formula  symmetry  system  method  remark  result  measured
rhombohedral RhPdO₂  R3̄m  -  HSE12s  -  volume 11.8 Å³ per atom  -
tetragonal LaScGa₂  P4/mmm  -  DFT-PBEsol  -  volume 21.6 Å³ per atom  -
Li8SF6  R-3  -  DFT-HSE06  -  formation energy -2.66 eV per atom  -
rhombohedral Cs₂RbWO₃F₃  R3  -  DFT-PBEsol  -  electron effective mass 2.98 electron masses  -
trigonal Ti₂W₃CN₄  P3m1  -  PET-OMat-S (machine-learned potential)  without LO-TO splitting  highest zone-center phonon 673 cm⁻¹  -
Al5P4Sb  I-4m2  -  DFT-r2SCAN  without LO-TO splitting  highest zone-center phonon 461 cm⁻¹  -
triclinic ordered HfS₀.₅Se₁.₅  P1̄  -  CAM-B3LYP  -  calculated smallest direct gap 3.706 eV  HfS0.5Se1.5 (alloy, P-3m1): band gap 1.35 eV (300 K, optical absorption edge)
tetragonal Na₂InGaSe₄  I4̄  at 0.5 GPa  PBE0-1/3  -  calculated smallest direct gap 3.856 eV  -
NaInSe2  P-3m1  -  DFT-HSE06  -  formation energy -0.92 eV per atom  -
tetragonal La₂FeAlO₆  I4/m  +3% biaxial strain in the (001) plane, other dimensions held  HISS  not the ground state  largest spin moment on one atom 4.216 μB; energy relative to the unstrained cell 26.59 meV/atom; mean in-plane stress, positive in tension 11.52 GPa  -
hexagonal CsCuTe  P6₃/mmc  -  PET-OMat-S+D3(BJ) (machine-learned potential)  -  lowest optical phonon at the zone centre (negative if imaginary) 40.03 cm⁻¹; mean lattice thermal conductivity at 300 K 1.947 W/(m K); lattice thermal conductivity across the c axis at 300 K 2.250 W/(m K); lattice thermal conductivity along the c axis at 300 K 1.341 W/(m K); mean lattice thermal conductivity at 300 K with a single isotope of each element 1.955 W/(m K)  -
Zn6SSe2Te3  P3m1  -  PET-OMAD-S (machine-learned potential)  -  formation energy -0.52 eV per atom  -
CoSi  Immm  +2.25% shear strain between [010] and [001]  HISS  -  density of states within about 0.2 eV of the Fermi level 0.154 states/eV per atom; mean Fermi velocity 6.123 10⁵ m/s; energy relative to the unstrained cell 2.725 meV/atom; shear stress 3.552 GPa  -
hexagonal Pt₂Te  P6₃/mmc  +3% uniaxial strain along [1-100]  DFT-r2SCAN  -  lattice constant a 3.987 Å; lattice constant c 8.756 Å; density 14.56 g/cm³; mean distance to the nearest neighbour 2.698 Å; shortest distance from Pt to its first shell of neighbours 2.698 Å; longest distance from Pt to its first shell of neighbours 2.898 Å  -
K2PbHfTe4  P2/m  at 1.5 GPa  DFT-HSE06  without LO-TO splitting  highest zone-center phonon 162 cm⁻¹  -
hexagonal HfSeTe  P6₃mc  -  optB88-vdW  -  calculated band gap 0.00 eV  -
cubic KLuRuH₆  F4̄3m  -  HSE06+BSE  doubtful  binding energy of the lowest direct exciton 0.882 eV; energy of the lowest bright exciton 3.287 eV; refractive index at 589 nm with excitons 2.396  -
tetragonal Co₂Pt₂IrAl  P4mm  -  DFT-HSE06  -  elastic constant C13 167.2 GPa; elastic constant C33 237.0 GPa; elastic constant C44 119.5 GPa; largest spin moment on one atom 2.481 μB; Poisson's ratio (Hill average) 0.306; longitudinal speed of sound in a polycrystal 4.608 km/s  -
monoclinic Ru₂Rh  C2/c  -  DFT-HSE06  -  density of states within about 0.2 eV of the Fermi level 0.670 states/eV per atom  -
orthorhombic MgScZn₄  Pmmm  -  DFT-HSE06  without LO-TO splitting  highest zone-center phonon 237 cm⁻¹  -
cubic CmPd₂  Fd3̄m  -  optB86b-vdW  not the ground state  calculated band gap 0.00 eV  -
Cs2PdSe2  Immm  -  WC  doubtful  electron effective mass 0.95 electron masses  -
tetragonal Si₃GeSn₂  I4̄m2  +3% biaxial strain in the (001) plane, other dimensions held  PBEsol+SOC  -  energy relative to the unstrained cell 19.81 meV/atom; mean in-plane stress, positive in tension 3.914 GPa  -
CsGeSbBr6  P312  -  MS2  doubtful: it includes the strain energy of another functional's geometry  formation energy -0.97 eV per atom  -
SrPtSb  P63/mmc  -  DFT-PBEsol  doubtful  resistivity from phonons at 300 K (in the basal plane) 40.74 μΩ cm; resistivity from phonons at 300 K (along c) 234.8 μΩ cm; electron-phonon coupling constant λ 0.857  -
trigonal CoNiCuAl₃  P3m1  -  DFT-r2SCAN  -  formation energy -0.47 eV per atom  -
perovskite potassium tantalum oxide  -  +2.4% shear strain between [110] and [001]  DFT-r2SCAN  -  calculated band gap 2.57 eV  KTaO3 (Pm-3m): band gap 3.5 eV (n-type)
rhombohedral Ti₆NbMoC₄  R3m  -  SevenNet-l3i5 (machine-learned potential)  -  lowest optical phonon at the zone centre (negative if imaginary) 171.8 cm⁻¹  -
Cd2Zn3S2Se3  Imm2  +0.5% biaxial strain in the (001) plane  DFT-r2SCAN  -  energy relative to the unstrained cell 0.241 meV/atom; mean in-plane stress, positive in tension 0.326 GPa  -
cubic Au₃TaS₄  P4̄3m  -  DFT-PBEsol  doubtful  mean electronic relative permittivity 7.425; long-wavelength refractive index (mean over directions) 2.725  -
orthorhombic zinc tin trioxide (ZnSnO₃)  Amm2  -  DFT-HSE06  -  calculated smallest direct gap 2.212 eV  ZnSnO3 (R-3): optical gap 3.7 eV (at an unstated temperature, by optical absorption)
rhombohedral Pb₂CdSnTe₄  R3m  -  B3LYP  -  calculated band gap 0.79 eV  -